## Sc4ZrAg5 in P4/mmm
PET-OMat-S (machine-learned potential) results
remark: without LO-TO splitting
highest Γ-point phonon frequency: 197 1/cm

## Ca4NiCo3 in Pmm2
PET-OMat-S (machine-learned potential) results
volume: 22.3 Å³ per atom

## Be3Zn3SeTe5 in P3m1
MACE-MPA-0 (machine-learned potential) results
lowest zone-center optical phonon frequency (negative if imaginary): 27.73 1/cm

## BaYCu2Ga2 in P-3m1, +2.4% axial strain in the [1-100] direction
DFT-HSE06 results
computed band gap Eg: 0.00 eV

## Sr2Sb2O7 in Cmcm
DFT-HSE06 results
computed smallest valence-to-conduction band gap at the same k-point: 0.407 eV

## Na2TlNbO4 in I-42m, biaxially strained by +2% in the (110) plane, cell otherwise fixed
mBJ results
direction-averaged hole mass mh (harmonic mean): 2.401 mₑ

## V2Fe in P-3m1
DFT (LDA) results
remark: doubtful: it includes the strain energy of another functional's geometry
enthalpy of formation: -0.23 eV per atom

## trirutile MgTa2O6, -1.5% (001) biaxial strain
DSH results
computed band gap Eg: 5.45 eV
expt.: unstrained MgTa2O6 (P42/mnm): band gap = 4.28 eV (absorption edge in optical transmission)